- cubic CaMn7O12: PBEsol (remark: not the ground state) calculated E_gap 0.00 eV
- Na2SiN2 (space group C2/m), on the lattice of Na2CN2: r2SCAN harmonic mean of the directional hole effective masses 1.486 m_e
- Mn2SnPb3 (space group Fmm2), +1.2% biaxial strain in the (001) plane: r2SCAN density of electronic states g(E) within roughly 0.2 eV on either side of the Fermi level 0.676 states/eV per atom, spin polarisation near the Fermi level -39.28 %, maximum local spin moment 3.767 μB
- Ni5TlAs (space group P4/mmm, no. 123): PBEsol reflectivity at 589 nm 59.50 %, n at 589 nm 2.198, imaginary part of the refractive index at 589 nm 3.389, n at 193 nm 1.771, imaginary part of the refractive index at 193 nm 1.863
- Tl2Se (space group P-3m1, no. 164): HSE06 calculated E_gap 0.00 eV
- RaMgBiH (space group P3m1): DD-RSH-CAM calculated E_gap 1.92 eV
- C6H3I3 (space group P212121, no. 19), at 4.5 GPa: HSE06+D3 a-axis length 3.949 Å, lattice constant b 13.35 Å, c lattice constant 13.68 Å, crystallographic density D_x 4.197 g/cm^3, average nearest-neighbor distance 1.402 Å, minimum first-shell distance around C 1.080 Å [experimental value: C6H3I3 (P212121): a = 4.329, b = 14.224, c = 14.515 Å (161 K, diffraction, on the paper's own axes)]
- Cu3AsSe4 (space group Pc, no. 7): r2SCAN crystallographic density D_x 5.733 g/cm^3, average nearest-neighbor distance 2.380 Å, a-axis length 6.656 Å, lattice constant b 7.531 Å, c lattice constant 7.273 Å, β (conventional cell) 112.5 degrees [experimental value: Cu3AsSe4 (I-42m): density 5.61 g/cm³]
- CoIr3Ge2 (space group P-6m2, no. 187): r2SCAN a-axis length 4.159 Å, c lattice constant 5.490 Å, crystallographic density D_x 15.77 g/cm^3, average nearest-neighbor distance 2.481 Å, minimum first-shell distance around Ge 2.401 Å, maximum first-shell bond length around germanium 2.401 Å
- Zr3Fe2Cu (space group Cmmm, no. 65): PET-OMat-S (machine-learned potential) average volume per atom 16.4 Å³/atom
- Hf3Ir4Si4 (space group Immm): vdW-DF2 formation energy -0.71 eV/atom
- Ga2F3 (space group C2/m), at 8 GPa: r2SCAN average volume per atom 12.6 Å³/atom
- GaAl2N2As (space group P3m1, no. 156), +1.5% biaxial strain in the (10-10) plane, other dimensions held: N12 density of electronic states g(E) within roughly 0.4 eV on either side of the Fermi level 0.169 states/eV per atom
- Ta3NbSi2 (space group Cmcm, no. 63): PET-OMAD-S (machine-learned potential) average volume per atom 15.9 Å³/atom
- Zr4TiMg5 (space group P4/mmm, no. 123), -1% biaxial strain in the (001) plane: r2SCAN calculated E_gap 0.00 eV
- Ru4Rh2NiAl7 (space group C2/m, no. 12): PBEsol density of electronic states g(E) within roughly 0.4 eV on either side of the Fermi level 0.335 states/eV per atom
- Sc2CI2 (space group R-3m, no. 166), started as C2/m: SevenNet-l3i5+D3(BJ) (machine-learned potential) (remark: without LO-TO splitting) top zone-centre optical mode 466 cm⁻¹
- CaSrZn2Sn2 (space group P-3m1, no. 164): PET-OMat-S (machine-learned potential) lowest zone-center optical phonon frequency (negative if imaginary) -39.83 cm⁻¹
- Ti3VO8 (space group Immm, no. 71), +1.5% biaxial strain in the (100) plane: r2SCAN calculated E_gap 0.21 eV
- Co2NiCuAl4 (space group Amm2, no. 38): LDA density of electronic states g(E) within roughly 0.2 eV on either side of the Fermi level 0.498 states/eV per atom
- Na2MgZrSeS3 (space group C2/m, no. 12), C2/m order with 50% unlike pairs: HSE06 energy per atom referenced to the Pm atomic arrangement -5.691 meV per atom
- Nb4MoSi3C8 (space group P3m1), +0.8% biaxial strain in the (0001) plane: r2SCAN a-axis length 3.248 Å, c lattice constant 22.29 Å, crystallographic density D_x 5.283 g/cm^3, average nearest-neighbor distance 1.985 Å, minimum first-shell distance around Si 1.912 Å, maximum first-shell bond length around silicon 1.960 Å
- SrV10O15 (space group Cmce, no. 64), +3% uniaxial strain along [010], other dimensions held: PBEsol net spin moment 0.23 Bohr magnetons per atom
- C30H12O4 (space group P-1, no. 2), at 2 GPa: non-SCC DFTB+LJ (tight binding) (remark: doubtful) harmonic mean of the directional hole effective masses 4.405 m_e